The (100) surface of Hg2ZnTeS2 (Imm2) (4.3 Å film) was studied in PBE, where its electron affinity χ equals 3.93 eV.

α-CdSO4 (100) (9.8 Å film) was studied in HSE06@PBE, where its electron affinity χ equals 4.15 eV.

Within LDA, a 2D form of Ge2BiSb3Te8 (Pm) (1 layer) (remark: doubtful) is found to have an electron affinity χ of 4.49 eV.

Measurements on GeTe (R3m) find an electron affinity of 4.2 eV (2e+20 carriers per cm³, from Al-Al2O3-GeTe junction, tunnelling). Within PBEsol, α-GeTe (11-20) (10.4 Å film) is found to have an electron affinity χ of 4.26 eV.

Within PBE, a 2D form of Pt2PBr (R3m) (2 layers) (remark: doubtful) is found to have an electron affinity χ of 5.12 eV.

Within r²SCAN, a 2D form of BAs (P63/mmc) (3 layers) is found to have an electron affinity χ of 4.94 eV.

The (110) surface of Ge2N2O (Cmc21) (14.8 Å film) was studied in PBEsol, where its electron affinity χ equals 4.59 eV.

A 2D form of GeSiP2 was studied in PBE0@PBE, where its electron affinity χ equals 3.36 eV.

A 2D form of MoSeTe (P-3m1) (1 layer) was studied in rSCAN (remark: doubtful), where its electron affinity χ equals 3.57 eV.

In experiments on the (110) surface of GaP (F-43m), the electron affinity is 3.45 eV (single crystal, (110) face, cleaved surface, approximate preliminary value, photoemission). GaP (110) (5.8 Å film) was studied in r²SCAN, where its electron affinity χ equals 4.93 eV.

Experimentally, TiO2 (phase not stated) has an electron affinity of 3.9 eV. Within PBE+U, TiO2 (010) (Pnma) (3.8 Å film) is found to have an electron affinity χ of 3.83 eV.

The (001) surface of K2MnF4 (I4/mmm) (6.6 Å film) was studied in LDA, where its electron affinity χ equals 1.35 eV.

Experimentally, HfO2 (phase not stated) has an electron affinity of 2.5 eV. Within PBE0@PBE, ferroelectric orthorhombic HfO2 (100) (5.3 Å film) is found to have an electron affinity χ of 2.27 eV.

GeSi3O8 (001) (Immm) (9.2 Å film) was studied in PBE, where its electron affinity χ equals 5.40 eV.

In experiments on the (10-10) surface of GaN (P63mc), the electron affinity is 4.06 eV ((10-10) face, scanning tunnelling spectroscopy in vacuum). Within LDA, GaN (10-10) (5.6 Å film) is found to have an electron affinity χ of 4.23 eV.

Within PBE+D3, Zn3CdMgSe5 (11-20) (R3m) (6.1 Å film) is found to have an electron affinity χ of 3.49 eV.

Within PBEsol, Ge4Si (100) (C2/m) (5.7 Å film, hydrogen-capped) is found to have an electron affinity χ of 3.39 eV.

A 2D form of Si3H (P-3m1) (2 layers) was studied in rev-vdW-DF2, where its electron affinity χ equals 3.95 eV.

Experiment gives SnSe (orthorhombic (GeS-type, Pnma)) an electron affinity of 4.03 eV ((100) face, photoemission plus optical absorption). NaCl-type SnSe (001) (6.0 Å film) was studied in PBE, where its electron affinity χ equals 3.42 eV.

Within HSE06, a thin film exposing the (010) face of InScYN3 (about 7 Å thick (on the ordered crystal's own axes), with Al for the outermost Y) is found to have an electron affinity χ of 3.53 eV.

AlGaN2 (11-20) (P3m1) (6.3 Å film) was studied in PBE+D3(BJ), where its electron affinity χ equals 3.53 eV.

The (100) surface of Al5NP4 (Imm2) (3.7 Å film) was studied in PBE, where its electron affinity χ equals 3.79 eV.

Within HSE06@PBE, the (100) surface of Ga2AlSbAs2 (Imm2) (8.3 Å film) is found to have an electron affinity χ of 3.77 eV.

The (110) surface of zinc-blende SiGe (F-43m) (5.9 Å film, hydrogen-capped) was studied in PW91+SOC, where its electron affinity χ equals 3.21 eV.

BPS4 (100) (I-4) (13.2 Å film) was studied in LDA, where its electron affinity χ equals 3.28 eV.

Within r²SCAN+D3(BJ), a 2D form of rhombohedral SbI3 (1 layer) is found to have an electron affinity χ of 3.86 eV.

Within LDA, GaIn3Te4 (100) (I-42m) (12.3 Å film) is found to have an electron affinity χ of 4.81 eV.

Within WC, AlGaNP (11-20) (P3m1) (6.9 Å film) is found to have an electron affinity χ of 3.69 eV.

B2 CsCl (110) (23.0 Å film) was studied in PBEsol, where its electron affinity χ equals 0.91 eV.

Within r²SCAN, SnSi3 (100) (C2/m) (6.6 Å film, hydrogen-capped) is found to have an electron affinity χ of 3.48 eV.

A (100) film of CsCNS (about 8 Å thick, with Se for the outermost S) was studied in PBE+D3(BJ), where its electron affinity χ equals 1.47 eV.

Zn3CdO4 (11-20) (P3m1) (6.7 Å film) was studied in r²SCAN+D3(BJ), where its electron affinity χ equals 4.68 eV.